According to PBEsol, Al3GaP4 (P-43m) has a cell parameter a of 5.464 Å, a crystallographic density Dx of 2.796 g/cm^3, an average nearest-neighbor distance of 2.365 Å, a smallest first-neighbour distance of aluminum of 2.366 Å and a maximum first-shell bond length around aluminum of 2.366 Å. According to PBE, InP (uniaxial [110] strain of -1%) has an E(ε) − E(0) of 0.712 meV atom⁻¹ and a σ (uniaxial, tension positive) of -0.856 GPa. According to PBEsol, CdI2-type PdTe2 (under an applied pressure of 6 GPa) has a frequency of the lowest Γ-point optical mode (negative values denote imaginary frequencies) of 96.71 cm⁻¹. At the PBE0 level, W4S5Se3 (P3m1) (-3% biaxial strain in the (0001) plane, other dimensions held) shows a calculated bandgap energy of 1.66 eV. According to r²SCAN, B2 ScAg has a crystallographic density Dx of 6.361 g/cm^3, an average nearest-neighbor distance of 2.959 Å, a cell parameter a of 3.417 Å and an average Sc-site bond length (8 nearest neighbors) of 2.959 Å. Measurements on it find a = 3.412 Å (experimental lattice constant quoted from earlier work). At the LDA level, NbVWS8 (Cm) shows a density of states N(E) averaged over approximately EF ± 0.4 eV of 0.330 states/eV per atom. According to B3LYP, Ba2CaTi3O9 (P4/mmm) (cell parameters taken from Ba2SrTi3O9) has a calculated bandgap energy of 3.54 eV. According to optB86b-vdW, CoAgSn8 (C222) has a formation energy of -0.06 eV/atom. At the PBEsol level, NaCl shows a crystallographic density Dx of 2.200 g/cm^3, an average nearest-neighbor distance of 2.804 Å, a cell parameter a of 5.608 Å and an average Cl-site bond length (6 nearest neighbors) of 2.804 Å. Measurements on NaCl (Fm-3m) find a density of 2.2 g/cm³ (rock salt, 290 K) and a = 5.64 Å (cubic). According to TPSS, CdTe has an arithmetic mean of the Voigt and Reuss shear moduli of 13.21 GPa, a Young's modulus (Voigt–Reuss–Hill average) of 35.18 GPa, an elastic constant C11 of 45.54 GPa, an elastic constant C12 of 29.53 GPa and an elastic constant C44 of 18.48 GPa. In the lab, it shows a shear modulus of 14 GPa (polycrystal, 298 K), a Young's modulus of 36.5 GPa (polycrystal, 298 K, hot-pressed), a C11 of 53.51 GPa (zincblende, 298 K), a C12 of 36.8 GPa (298 K) and a C44 of 20.95 GPa (zincblende). At the HSE06@PBE level, Li2TaNbO6 (R-3) (uniaxial [11-20] strain of +1.5%) shows a calculated bandgap energy of 4.69 eV. According to PBEsol, MgCaO2 (R-3m) (-1% biaxial strain in the (11-20) plane) (remark: doubtful) has an average electron effective mass of 0.68 m_0. According to PBEsol, BaPbPdO3 (Imm2) (under an applied pressure of 2.5 GPa) has a cell parameter a of 3.662 Å, a b-axis lattice constant of 4.021 Å, a cell length c of 13.00 Å, a crystallographic density Dx of 8.657 g/cm^3, an average nearest-neighbor distance of 2.198 Å and an average Pd-site bond length (4 nearest neighbors) of 2.024 Å. At the LDA level, GaAs (biaxially strained by +2.4% in the (110) plane, cell otherwise fixed) shows an E(ε) − E(0) of 13.88 meV atom⁻¹ and an average in-plane normal stress (+ tensile, − compressive) of 3.919 GPa. According to MACE-MPA-0 (machine-learned potential), Rh2S3 (R-3c) (at 6 GPa) (remark: without LO-TO splitting) has a top zone-centre optical mode of 341 cm⁻¹. According to rev-vdW-DF2, SnReSe4 (P2/m) has a formation energy of -0.18 eV/atom. According to rev-vdW-DF2, HfTa2TiSi4 (Pmm2) (remark: doubtful: it includes the strain energy of another functional's geometry) has a formation energy of -0.34 eV/atom. At the PBE level, BaZnOSe (Pm) (+3% biaxial strain in the (001) plane) shows a cell parameter a of 7.440 Å, a b-axis lattice constant of 3.958 Å, a cell length c of 12.94 Å, a crystallographic density Dx of 5.190 g/cm^3, an average nearest-neighbor distance of 2.269 Å and a smallest first-neighbour distance of zinc of 1.877 Å. According to BLYP+D3, CdZnCl4 (C2/m) has a frequency of the lowest Γ-point optical mode (negative values denote imaginary frequencies) of 59.44 cm⁻¹. According to PBE, Si-XII (remark: without LO-TO splitting) has a top zone-centre optical mode of 470 cm⁻¹. Experimentally, Si (Fd-3m) has a highest zone-centre phonon of 521 cm⁻¹ (at room temperature, by Raman spectroscopy). At the PBEsol level, CsScCl4 (P42/nmc) (biaxially strained by +2% in the (001) plane, cell otherwise fixed) shows a hole eff. mass (directional harmonic avg.) of 2.144 m_0. At the PBE level, PdNi (P-3m1) shows a frequency of the lowest Γ-point optical mode (negative values denote imaginary frequencies) of 64.05 cm⁻¹. At the SevenNet-l3i5 (machine-learned potential) level, CoNiTe2 (P-3m1) (uniaxially strained by +2% along [0001], zero transverse strain) (remark: without LO-TO splitting) shows a top zone-centre optical mode of 176 cm⁻¹. According to MACE-MPA-0+D3(BJ) (machine-learned potential), MoWS2Te2 (P-6m2) ((0001) plane strained biaxially by -0.75%) has a frequency of the lowest Γ-point optical mode (negative values denote imaginary frequencies) of 16.27 cm⁻¹. According to PBEsol, Sr2InVO6 (Fm-3m) has a formation energy of -2.47 eV/atom. At the rev-vdW-DF2 level, TiMoTe4 (C2/m) (uniaxial [010] strain of -2%) shows a cell parameter a of 28.23 Å, a b-axis lattice constant of 3.522 Å, a cell length c of 6.365 Å, a crystallographic density Dx of 7.045 g/cm^3, an average nearest-neighbor distance of 2.738 Å and a smallest first-neighbour distance of titanium of 2.751 Å. According to PBE, Cs3RbF4 (Cmmm) has an average electron effective mass of 0.44 m_0. At the PET-OMat-S (machine-learned potential) level, Al2PAs (Cm) (-0.8% biaxial strain in the (001) plane) shows a V/N of 21.9 Å3/atom. At the PBEsol level, a free-standing 2D crystal of Al2SeS (remark: without LO-TO splitting) shows a top zone-centre optical mode of 475 cm⁻¹. According to PBE, face-centered cubic Cd has a bulk modulus B0 of 48 GPa. Experimentally, Cd (P63/mmc) has a bulk modulus of 47.1 GPa. At the PBEsol level, CdZnF4 (Cmmm) shows an arithmetic mean of the Voigt and Reuss shear moduli of 26.63 GPa, a Young's modulus (Voigt–Reuss–Hill average) of 73.37 GPa, a Poisson's ratio νH in the Hill approximation of 0.378, a longitudinal sound velocity vl (polycrystalline) of 5.092 km s⁻¹ and a shear sound speed (polycrystalline) of 2.258 km s⁻¹. At the PBEsol level, ZrTiCu2 (P4mm) shows a formation energy of -0.07 eV/atom.